DFT results

Crystal  Symmetry  Case  lab value  Method  Remark  Result
lead(II) selenide (PbSe)  Cmcm, orthorhombic  isolated sheet, 2 layers  bulk PbSe (rocksalt, Fm-3m): band gap 0.18 eV (82 K, optical absorption)  HSE06@PBE  -  calculated energy gap 1.57 eV
BaPbSO6  F-43m, cubic  (110) surface, 5.9 Å film  -  optB86b-vdW  doubtful: the cells may differ in a second way, such as a distortion that only some of them made, so their differences needn't come from the stated change  electron work function 4.17 eV
chalcopyrite magnesium germanium diphosphide  -  (110) surface, 6.1 Å film  -  HSE06@PBE  -  ionisation energy 5.73 eV
wurtzite aluminium arsenide  -  (11-20) surface, 8.0 Å film  AlAs (F-43m): electron affinity 3.5 eV (300 K)  DFT (PBEsol)  -  EA 3.92 eV